Computed values

compound	symmetry	case	method	cell volume per atom [A^3/atom]	expt.
PdNi3Sn4	Pm, No. 6	+1% (100) biaxial strain	PBEsol	17	-
cubic perovskite cesium lead fluoride	-	-	SCAN	22	volume 22.12 Å³/atom (diffraction)
Ta2NbN3	P63/mmc, No. 194	-	PBE	11	-
TaVS5	I4mm, No. 107	external pressure of 4 GPa	PBEsol	29	-
polar orthorhombic zirconia	-	under uniaxial strain of -1.2% in the [100] direction	MACE-MPA-0 (machine-learned potential)	12	unstrained ZrO2 (Pca21): volume 11.28 Å³/atom (diffraction)
Sr2PtO2S2	I4/mmm, No. 139	-	PBEsol	18	-
ZrSi4C4Sn	Imm2	-	MACE-MPA-0 (machine-learned potential)	13	-
Cu2NiPbS4	I-4	-1.6% uniaxial strain along [001]	SevenNet-0 (machine-learned potential)	20	-